Compound, Space group, System, Functional, Remark, Result, observed
Ga3PAs2, P3m1, -, GGA-PBE, -, atomic volume 23 A^3/atom, -
B₂CoFe, "Pmn2₁, #31", -, GGA-PBE, -, maximum first-shell bond length around boron 1.810 Å, -
Hf2ZrTiSi4, Pm, "+4.5% biaxial strain in the (001) plane, other dimensions held", r2SCAN meta-GGA, -, density of states within about 0.2 eV of the Fermi energy 0.276 states/eV per atom; strain energy E_s 69.44 meV/atom; direction-averaged in-plane stress σ_ip (positive for tension) 13.54 GPa, -
B2 nickel monoaluminide, "Pm3̄m, #221", -3% biaxial strain in the (110) plane, EAM (force field), -, atomic volume 11 A^3/atom, unstrained NiAl (Pm-3m): volume 11.96 Å³/atom (diffraction)
AsGaP₂Te₆, "R3, #146", -, r2SCAN+rVV10, without LO-TO splitting, highest Γ-point phonon frequency 409 cm^-1, -
ScLuO3, P3m1, +2.4% biaxial strain in the (0001) plane, GGA-PBE, -, out-of-plane strain ε_⊥ for the (0001) orientation -2.724 %, -
Al₄As₃Sb, "P4̄3m, #215", -, TPSS, -, wavenumber of the lowest-lying optical phonon at the Brillouin zone centre (negative if imaginary) 83.20 cm^-1, -
Al₂AsGa₂P₃, "Amm2, #38", +5.4% shear strain between [001] and [010], GGA-PBEsol, -, wavenumber of the lowest-lying optical phonon at the Brillouin zone centre (negative if imaginary) 65.75 cm^-1, -
FeNiB2, Pmc21, +1.5% shear strain between [001] and [010], PET-MAD-S 1.6 (machine-learned potential), -, strain energy E_s 0.697 meV/atom; shearing stress 1.991 GPa, -
NaLiC2, Imm2, +3% biaxial strain in the (010) plane, r2SCAN+D3(BJ), -, theoretical minimum vertical band gap 3.773 eV, -
GeSi₃, "R3m, #160", +0.75% biaxial strain in the (0001) plane, GGA-PBEsol, -, wavenumber of the lowest-lying optical phonon at the Brillouin zone centre (negative if imaginary) 89.96 cm^-1, -
rock salt hafnium mononitride, "Fm3̄m, #225", -, GGA-PBE, -, atomic volume 12 A^3/atom, volume 11.53 Å³/atom (diffraction)
GeHfO4, Cmmm, -, GGA-PBE, -, hole eff. mass (directional harmonic avg.) 1.718 m0; polycrystalline shear modulus in the Voigt-Reuss-Hill approximation 110.2 GPa; Young's modulus E in the Hill approximation 281.0 GPa; Hill-averaged Poisson ratio 0.275; longitudinal sound velocity v_l (polycrystalline) 6.768 km s⁻¹, -
NbMo3, Pm-3m, -, GGA-PBEsol, -, ΔH_f 0.4 eV per atom, -
CoNiSi₄, "P4/mmm, #123", -4.5% biaxial strain in the (001) plane, DFT-LDA, -, wavenumber of the lowest-lying optical phonon at the Brillouin zone centre (negative if imaginary) 215.9 cm^-1, -
thortveitite-type manganese pyrovanadate, -, +2% biaxial strain in the (100) plane, r2SCAN meta-GGA, -, theoretical energy gap 0.4 eV, "unstrained Mn2V2O7 (beta, monoclinic thortveitite-like, C2/m): band gap 1.75 eV (powder, UV-vis diffuse reflectance)"
Fe2Pt3Ni3, Pmmm, -, PET-OMat-S (machine-learned potential), -, ΔH_f -0.2 eV per atom, -
rock salt hafnium monocarbide, "Fm3̄m, #225", -2% uniaxial strain along [001], MACE-MPA-0 (machine-learned potential), -, wavenumber of the lowest-lying optical phonon at the Brillouin zone centre (negative if imaginary) 377.5 cm^-1, -
Ge₂Hf₂NiPt, "P4̄m2, #115", -, r2SCAN meta-GGA, without LO-TO splitting, highest Γ-point phonon frequency 241 cm^-1, -
HgSeTeZn, "R3m, #160", -, Stillinger-Weber (force field), without LO-TO splitting, highest Γ-point phonon frequency 306 cm^-1, -
HfN₄Nb₂Ta, "P3m1, #156", -, PET-MAD-S 1.6 (machine-learned potential), -, polycrystalline shear modulus in the Voigt-Reuss-Hill approximation 206.7 GPa; Young's modulus E in the Hill approximation 489.1 GPa; elastic constant C11 517.1 GPa; elastic constant C12 120.5 GPa; elastic constant C13 96.90 GPa; elastic constant C33 662.5 GPa, -
alpha-Si3N4, P31c, -0.5% biaxial strain in the (0001) plane, GFN1-xTB (tight binding), -, atomic volume 11 A^3/atom, unstrained Si3N4 (P31c): volume 10.49 Å³/atom (diffraction)
Ta4Ge3, C2/m, -, GGA-PBE, -, crystallographic density D_x 12.45 g/cm^3; average nearest-neighbor distance ⟨d_NN⟩ 2.618 Å; a-axis lattice constant 12.81 Å; cell length b 3.709 Å; unit cell dimension c 5.535 Å; β (conventional cell) 107.2 degrees, -
ScAuSn, F-43m, on the lattice of LuAuSn, HSE06 hybrid DFT, -, theoretical minimum vertical band gap 1.477 eV, -
AlGa₃In₂Sb₆, "P3m1, #156", -, GGA-PBE, -, bulk modulus B 42 GPa, -
Hg2SSe, P-4m2, -, PET-OMat-S+D3(BJ) (machine-learned potential), -, polycrystalline shear modulus in the Voigt-Reuss-Hill approximation 15.66 GPa; Young's modulus E in the Hill approximation 42.68 GPa; elastic constant C11 80.19 GPa; elastic constant C12 30.00 GPa; elastic constant C13 45.92 GPa; elastic constant C33 62.90 GPa, -
AlGaP₂, "P4̄m2, #115", -, GGA-PBEsol, -, elastic constant C33 130.8 GPa; elastic constant C44 62.86 GPa, -
B₂MnNb, "Amm2, #38", spins alternating (001) planes, GGA-PBE, -, density of states within about 0.4 eV of the Fermi energy 0.549 states/eV per atom; largest atomic spin magnetic moment 1.980 μ_B; energy relative to the FM-initialized state 17.71 meV per Mn atom, -
Sn2CO2, I-4m2, at 1.5 GPa, GGA-PBEsol, -, theoretical minimum vertical band gap 0.194 eV, -
B₄FeNi₃, "Pm, #6", -, MACE-MPA-0 (machine-learned potential), without LO-TO splitting, highest Γ-point phonon frequency 700 cm^-1, -
Co3Pt, Pm-3m, at 15 GPa, EAM (force field), -, wavenumber of the lowest-lying optical phonon at the Brillouin zone centre (negative if imaginary) 164.7 cm^-1, -
Ba₂O₆TiZr, "Amm2, #38", -, GGA-PBE, -, ΔH_f -3.2 eV per atom, -